Within HSE, RbBiCl6 (space group R-3m) is found to have a theoretical smallest direct gap of 1.940 eV.

Within GGA-PBEsol, hexagonal Pb5Ba (space group P6/mmm) (with the lattice vectors of BaSn5) (remark: doubtful) is found to have a density of states within about 0.2 eV of the Fermi level of 0.428 states/eV per atom.

Within HSE, Ga2Se2Te (space group I41md) (-1% biaxial strain in the (100) plane) is found to have a lattice constant c of 10.77 Å, a density of 4.879 g/cm³, a mean distance to the nearest neighbour of 2.449 Å, a shortest distance from Ga to its first shell of neighbours of 2.420 Å, a longest distance from Ga to its first shell of neighbours of 2.570 Å and a strain normal to the (100) plane of 0.434 %. Experiment gives unstrained Ga2Se2Te (I41md) a = 7.261, c = 10.72 Å (diffraction).

Within TM, orthorhombic NiPt6Fe5 (space group Cmmm) (remark: doubtful: it includes the strain energy of another functional's geometry) is found to have an energy of formation of -0.20 eV/atom.

trigonal Zn3SiSe2F6 (space group P-3m1) was studied in LDA, where its mean electron mass equals 0.38 m_e.

Within HSE, orthorhombic Ga4Ti2Hf (space group Immm) is found to have an energy of formation of -0.45 eV/atom.

Within PBEsol+D3, rhombohedral Bi2ZnTe (space group R3m) (with the lattice vectors of ZnSb2Te) is found to have an elastic constant C44 of 7.56 GPa and a Poisson's ratio (Hill average) of 0.414.

Within OFR2, tetragonal Al3FeSc4 (space group P4/mmm) (+0.8% (001) biaxial strain) (remark: doubtful) is found to have an energy relative to the unstrained cell of 0.786 meV/atom.

Within PBEsol+DMFT, Y3AgPd2Si2Ge (space group Amm2) is found to have a largest lasting moment of a d shell in the paramagnet of 0.034 μB, a largest instantaneous moment of a d shell of 0.768 μB and a mass enhancement of the quasiparticles of 1.011.

Within LDA, FeRh3Ni3 (space group I4mm) (on the lattice of FeCo3Ni3) is found to have a net moment of 0.20 μB/atom.

Within SevenNet-l3i5 (machine-learned potential), hexagonal PbTi4Sb (space group P-6m2) (remark: without LO-TO splitting) is found to have a top optical phonon of 249 cm-1.

monoclinic PdZr4Si4 (space group C2/m) was studied in OFR2 (remark: doubtful: it includes the strain energy of another functional's geometry), where its energy of formation equals -0.95 eV/atom.

Within vdW-DF-C09, orthorhombic InScY2N4 (space group Pmmm) (remark: doubtful: it includes the strain energy of another functional's geometry) is found to have an energy of formation of -1.72 eV/atom.

Within r2SCAN+rVV10, monoclinic TlMoOCl4 (space group C2) is found to have a lattice constant a of 11.79 Å, a lattice constant b of 4.027 Å, a lattice constant c of 7.342 Å, a density of 4.635 g/cm³, a mean distance to the nearest neighbour of 2.289 Å and a β of the conventional cell of 109.7 °.

Nb4Cu3 (space group P6/mmm) was studied in GGA-PBEsol, where its volume equals 14.9 Å³/atom.

Within HSE, monoclinic Zn2Si2P3Bi (space group C2) is found to have a theoretical band gap of 1.36 eV.

Sc2In2P3F3 (space group C2) was studied in GGA-PBEsol, where its hole mass (harmonic mean over directions) equals 1.244 m_e.

Within r²SCAN, monoclinic Sn2Pb4S3Se3 (space group Cm) (-0.5% (100) biaxial strain) is found to have a volume of 27.7 Å³/atom.

Within PBEsol+D3(BJ), cubic Na9PTe3 (space group Pm-3m) is found to have a bulk modulus of 27 GPa.

Within GGA-PBEsol, β-aluminium titanate (space group Cmcm) (+2.4% (001) biaxial strain) is found to have a theoretical band gap of 2.87 eV.

Within PET-OMat-S (machine-learned potential), hexagonal Pd5Eu (space group P6/mmm) (remark: without LO-TO splitting) is found to have a top optical phonon of 251 cm-1.

NaInPH (space group P63mc) was studied in PET-MAD-S 1.6 (machine-learned potential), where its lowest optical phonon at the zone centre (negative if imaginary) equals 47.33 cm⁻¹.

trigonal LaAg3As2 (space group P-3m1) was studied in r²SCAN, where its density equals 8.065 g/cm³, its mean distance to the nearest neighbour equals 2.785 Å, its lattice constant a equals 4.477 Å, its lattice constant c equals 7.263 Å and its mean distance from the Ag site to its first shell of neighbours equals 2.915 Å.

Within r²SCAN, monoclinic Co3FeV2 (space group C2) (remark: doubtful) is found to have a net moment of 0.84 μB/atom.